Calculations on ZrWAlC (P-3m1) with BEEF-vdW yield a volume per atom of 15.2 Å³ per atom.

With rMS-RPBEl, we obtain for ScInBiO2 (I4mm) (-2.4% biaxial strain parallel to (001)) a volume per atom of 18.1 Å³ per atom.

With GGA-PBEsol, we obtain for Ga4BiAs3 (P-43m) a volume per atom of 24.8 Å³ per atom.

Calculations on SrSnP2O8 (P-3) with SevenNet-l3i5 (machine-learned potential) yield a volume per atom of 13.4 Å³ per atom. As measured, SrSnP2O8 (C2/c) has a volume of 13.23 Å³/atom (293 K, diffraction).